DFT results

According to r²SCAN, TaCo6Ge6 in P6/mmm has a DOS within ~0.4 eV of EF of 0.585 states/eV per atom.
According to GGA-PBE, tetragonal Bi₄MoFeCa₂ in P-4m2, no. 115 (at 4.5 GPa) has a ΔV/V of -7.767 %.
At the GGA-PBEsol level, IrPd2NiGe2 in P-4m2 (+1.2% uniaxial strain along [100]) shows a DOS within ~0.2 eV of EF of 0.377 states/eV per atom, an energy difference ΔE with respect to the unstrained lattice of 0.585 meV atom⁻¹ and a stress along the uniaxial loading direction (positive for tension) of 1.194 GPa.
According to GLLB-SC, trigonal SnGeTi₂O₈ in P3, no. 143 (at 6 GPa) has a directionally averaged hole effective mass (harmonic mean) of 3.388 mₑ.
In the lab, unstrained CdF2 (Fm-3m) shows a smallest direct gap of 8.7 eV. At the GW (G0W0@PBE) level, fluorite CdF₂ in Fm-3m, no. 225 (-2.4% biaxial strain in the (001) plane) shows a calculated direct band gap of 6.332 eV.
At the GGA-PBEsol level, orthorhombic PbCsBr₃ in Pnma, no. 62 (-2.4% biaxial strain in the (001) plane) shows an energy difference ΔE with respect to the unstrained lattice of 4.204 meV atom⁻¹ and a half-trace of the in-plane stress tensor (compression negative) of -0.793 GPa.
At the r²SCAN level, cubic Co₃S₄ in Fd-3m, no. 227 (-0.75% biaxial strain in the (110) plane) shows a DOS within ~0.4 eV of EF of 0.643 states/eV per atom.
According to HSE03, InGe2SbTe5 in P3m1 has a calculated band gap Eg of 0.32 eV.
At the GGA-PBEsol level, orthorhombic NiPtCoMn in Pmm2, no. 25 (+1% biaxial strain in the (100) plane) shows a magnetic moment per atom of 1.51 Bohr magnetons per atom.
According to GGA-PBE, tetragonal RuTiSr₂O₆ in P4/mmm, no. 123 has a DOS within ~0.2 eV of EF of 0.349 states/eV per atom and a max. atomic spin moment ms of 0.054 μB.
According to PET-OMAD-S (machine-learned potential), monoclinic Sn₄Ge₃Si₅ in Cm, no. 8 (+2% biaxial strain in the (010) plane, other dimensions held) has an energy difference ΔE with respect to the unstrained lattice of 8.398 meV atom⁻¹ and a half-trace of the in-plane stress tensor (compression negative) of 2.330 GPa.
At the GGA-PBEsol level, triclinic SnC₈Si in P1, no. 1 (P1 order with 60% unlike pairs) shows a total-energy difference E − E(ordered Cm) of 24.55 meV atom⁻¹.